Computed values

crystal  space group  case  experiment  theory  result
half-Heusler BiCuMg  F-43m  -  -  r²SCAN  relative energy of the ZrBeSi-type structure 225 meV atom⁻¹
K₃SiTe₃  C2/m  (11-1) slab  -  r²SCAN  γ_surf 0.27 J m-2
CoSeO₄·5H₂O  P-1  -  -  r2SCAN+rVV10  bulk modulus B_0 39 GPa
In₇Pt₂Nd  I4/mmm  (118) slab  -  r2SCAN+rVV10  vacuum work function 4.04 eV
Cu₂AgPSe₄  I-42m  -  -  r²SCAN  G-modulus 20 GPa; modulus of elasticity in tension 54 GPa
InSiS₃  P-31m  -  -  HSE  net magnetization 0.00 μB per atom
pyrochlore Ir₂La₂O₇  -  -  -  r²SCAN  enthalpy of formation -2.22 eV atom⁻¹
SbAsSe₃  Pnma  -  -  a photovoltaic cell's simulation (drift-diffusion, with HSE06's gap and AMSET on r2SCAN's bands)  power conversion efficiency (PCE) under sunlight 6.41 %; FF (solar illumination) 60 %; J_sc/P_in under sunlight 357 mA/W; Voc (solar illumination) 0.30 V
Sc₃AsS₂  Immm  -  -  r²SCAN  density ρ 4.07 g/cm3; energy above the lowest-energy combination of other phases 7 meV atom⁻¹; atomization energy per atom 5.43 eV atom⁻¹; density of states at the Fermi level 0.46 per eV per atom
thallium gallium telluride  I4/mcm  (110) slab  -  r2SCAN+rVV10  γ_surf 0.31 J m-2
cubic perovskite strontium metasilicate  -  -  -  TASK  computed difference between the minimum direct gap and the fundamental gap with the TASK functional 0.74 eV
In8As7P  F-43m  -  -  HSE  V/N 28.1 Å³/atom
Zr₅K₄O₁₂  P-3m1  (11-22) slab  -  r²SCAN  γ_surf 1.01 J m-2
niobium phosphide  I4₁md  -  band gap 0 eV (non-centrosymmetric tetragonal, metallic, no gap)  HSE  computed energy gap 0.00 eV
Hg₂PI  Pnma  -  -  G0W0 with spin-orbit coupling  computed energy gap 2.33 eV
Co₆Fe  C2/m  (40-1) slab  -  r²SCAN  γ_surf 2.50 J m-2